First-principles data

Formula  Space group  System  Theory  Volume [Å³ per atom]  lab value
NaInP2  P21  -  r²SCAN+rVV10  25.1  -
Ni5V2O10F2  C2  -  r²SCAN+rVV10  10.6  -
LaPtAl  P63/mmc  -  DFT-r2SCAN  23.4  -
CsPbI3  P21/m  -  r²SCAN+rVV10  47.5  CsPbI3 (Pnma): volume 44.39 Å³/atom (293 K, diffraction)
Ba2P2O7  C2/m  -  DFT-PBE  17.1  Ba2P2O7 (Pnma): volume 16.33 Å³/atom (298 K, diffraction)
CaAuP  P63/mmc  -  DFT-PBE  21.2  volume 20.47 Å³/atom (diffraction)
Ca2YH7  P-3m1  -  r²SCANh  11.8  -
TlF  P4/nmm  -  r²SCAN+rVV10  20.3  volume 21.91 Å³/atom (diffraction)
UO3  P63/mmc  no spin  r²SCAN+U  10.9  UO3 (Pm-3m): volume 18.06 Å³/atom (diffraction)
YbPtP  P-6m2  -  DFT-r2SCAN  19.1  -
K2NiBr4  I4/mmm  -  r²SCAN+rVV10  29.3  -
ZnSiN2  I-42d  -  DFT-r2SCAN  10.2  -
SrCoGe2O6  R-3  -  r²SCAN+U  13.2  -
KNaPtC2  P63mc  -  DFT-r2SCAN  21.1  -
AgO  Pm-3n  -  DFT-r2SCAN  13.0  AgO (C2/c): volume 13.33 Å³/atom (diffraction)
CaAuSb  P63/mmc  -  DFT-r2SCAN  25.7  volume 23.85 Å³/atom (diffraction)
K3Os4O12  P4/mmm  -  DFT-r2SCAN  12.0  -
rhombohedral LaOF  -  -  DFT-HSE06  15.9  volume 15.96 Å³/atom (diffraction)
Mn2OSe  I-42d  -  DFT-r2SCAN  17.5  -
ZrP2S6  P42/m  -  r²SCAN+D4  23.8  -
LiAlV4O6  P-31m  -  r²SCAN+U  9.3  -
Ag3F2  R-3  -  DFT-HSE06  17.3  -
Hg3AsF6  P-31m  -  r²SCAN+rVV10  15.9  -
Mn2Os  Cmcm  -  DFT-r2SCAN  13.9  -
TlOCl  R-3m  -  r²SCAN+rVV10  18.8  -
Li2FeSiO4  P2/c  -  r²SCAN+U  8.2  Li2FeSiO4 (Pmn21): volume 10.44 Å³/atom (diffraction)
Li2MgSnS4  Pc  -  DFT-r2SCAN  22.4  -
RbMnCl2F  R3m  -  r²SCAN+rVV10  23.9  -
Ag2ZnGeTe4  I-4  -  r²SCAN+rVV10  30.0  -
AlSbI6  C2/m  -  r²SCAN+rVV10  42.2  volume 43.04 Å³/atom (diffraction)
Ni2CoSi  I4/mmm  -  DFT-r2SCAN  10.6  -
α-CaAlF5  -  -  DFT-HSE06  13.2  volume 13.09 Å³/atom (diffraction)